Calculations on InGa2PBi2 (P3m1) with DFT-PBEsol yield an atomic volume of 29 Å3/atom. With DFT-r2SCAN, we obtain for hexagonal ordered Pd<sub>2</sub>Ge<sub>0.5</sub>Si<sub>0.5</sub> (P-6) (ε<sub>biax</sub> = -0.75% in the (0001) plane) an atomic volume of 15 Å3/atom. With rev-vdW-DF2, we obtain for CeZr3O8 (Amm2) an atomic volume of 12 Å3/atom. With SCAN, we obtain for orthorhombic Mg<sub>2</sub>TaSb<sub>3</sub>O<sub>12</sub> (Cmm2) an atomic volume of 11 Å3/atom. With RPBE, we obtain for rutile HfO2 (P42/mnm) an atomic volume of 13 Å3/atom. As measured, HfO2 (P21/c) has a volume of 11.53 Å³/atom (diffraction). With PET-OMAD-S (machine-learned potential), we obtain for GeSi4C5 (Cm) an atomic volume of 11 Å3/atom. With DFT-PBEsol, we obtain for orthorhombic Ba<sub>4</sub>BiSb (Cmmm) an atomic volume of 44 Å3/atom. Calculations on LaGaO3 (P63/mmc) with DFT-PBE yield an atomic volume of 14 Å3/atom. Experimentally, LaGaO3 (Pnma) has a volume of 11.78 Å³/atom (diffraction). With rigid-ion Morse (force field), we obtain for hexagonal SnO<sub>2</sub> (P6<sub>2</sub>22) an atomic volume of 24 Å3/atom. In the lab, SnO2 (P42/mnm) shows a volume of 11.91 Å³/atom (diffraction). With PET-MAD-S 1.6+D3(BJ) (machine-learned potential), we obtain for alpha-B<sub>6</sub>O (+1.6% [1-100] uniaxial strain) an atomic volume of 7 Å3/atom. When unstrained B6O (R-3m) is measured, the volume is 7.37 Å³/atom (diffraction). With BKS (force field), we obtain for α-quartz SiO<sub>2</sub> (P3<sub>1</sub>21) an atomic volume of 13 Å3/atom. Experimentally, SiO2 (P3121) has a volume of 12.56 Å³/atom (diffraction). With optB86b-vdW+U, we obtain for Hg2SSe (R3m) an atomic volume of 28 Å3/atom. Calculations on hexagonal Li<sub>2</sub>ZnMnO<sub>4</sub> (P-6m2) with PET-OMat-S (machine-learned potential) yield an atomic volume of 11 Å3/atom. Calculations on PtNi7Ge7Si (Cm) (+1.6% biaxial strain in the (001) plane) with DFT-PBEsol yield an atomic volume of 14 Å3/atom. Calculations on orthorhombic InAuAl<sub>2</sub>P<sub>4</sub> (Pmm2) (-2.4% [010] uniaxial strain) with MACE-MPA-0 (machine-learned potential) yield an atomic volume of 22 Å3/atom. With DFT-PBEsol, we obtain for trigonal Ta<sub>5</sub>Cr<sub>5</sub>N<sub>12</sub> (P321) an atomic volume of 10 Å3/atom. With vdW-DF-cx, we obtain for monoclinic ordered NbS<sub>0.75</sub>Te<sub>1.25</sub> (Pm) an atomic volume of 25 Å3/atom. Calculations on trigonal ordered MoS<sub>1.5</sub>Te<sub>0.5</sub> (P3m1) (-1% [11-20] uniaxial strain) with DFT (LDA) yield an atomic volume of 19 Å3/atom. With DFT (LDA), we obtain for CdSnS2 (P4mm) (at 0.5 GPa) an atomic volume of 22 Å3/atom. With DFT (LDA), we obtain for orthorhombic La<sub>3</sub>NbO<sub>7</sub> (Cmcm) (+1.2% [100] uniaxial strain) an atomic volume of 14 Å3/atom. In the lab, unstrained La3NbO7 (Cmcm) shows a volume of 15.01 Å³/atom (diffraction). Calculations on Sr2ZrTiO6 (Pmm2) with rigid-ion Morse (force field) (remark: doubtful) yield an atomic volume of 13 Å3/atom. With RPBE, we obtain for Al5InAs6 (P31m) an atomic volume of 25 Å3/atom. Calculations on wurtzite ZnSe (P63mc) (+1.5% biaxial strain in the (0001) plane) with MS2 yield an atomic volume of 23 Å3/atom. Experiment gives unstrained ZnSe (P63mc) a volume of 22.39 Å³/atom (diffraction). Calculations on monoclinic CdSnO<sub>3</sub> (C2/m) (-1.2% [010] uniaxial strain) with DFT-PBE yield an atomic volume of 14 Å3/atom. With PET-OMat-S (machine-learned potential), we obtain for rhombohedral Cd<sub>2</sub>PCl (R3m) an atomic volume of 29 Å3/atom. Calculations on Sr2HfTiO6 (Amm2) (-1.6% biaxial strain in the (001) plane) with MACE-MPA-0+D3(BJ) (machine-learned potential) yield an atomic volume of 13 Å3/atom. Calculations on monoclinic Ir<sub>7</sub>Ni (C2/m) with GFN1-xTB (tight binding) yield an atomic volume of 15 Å3/atom. Calculations on tetragonal BaPb<sub>3</sub>Al<sub>2</sub>Ta<sub>2</sub>O<sub>12</sub> (I4mm) with DFT-PBEsol yield an atomic volume of 12 Å3/atom. Calculations on monoclinic ordered Ga<sub>0.75</sub>Al<sub>0.25</sub>P<sub>0.25</sub>As<sub>0.75</sub> (Cm) (ε<sub>biax</sub> = +2.4% in the (010) plane) with DFT-r2SCAN yield an atomic volume of 23 Å3/atom. Calculations on trigonal ordered In<sub>0.25</sub>Ga<sub>0.75</sub>Te<sub>0.25</sub>Se<sub>0.75</sub> (P3m1) (+3% [11-20] uniaxial strain) with r²SCAN+D4 yield an atomic volume of 28 Å3/atom. With EAM (force field), we obtain for CsCl-type FeAl (ε<sub>biax</sub> = +1.6% in the (001) plane) an atomic volume of 14 Å3/atom. Experiment gives unstrained FeAl (Pm-3m) a volume of 12.32 Å³/atom (diffraction). With PW91, we obtain for triclinic ordered Ga<sub>0.5</sub>Al<sub>0.5</sub>BN<sub>2</sub> (P1) (P1-ordered, unlike-pair fraction 58%) an atomic volume of 9 Å3/atom.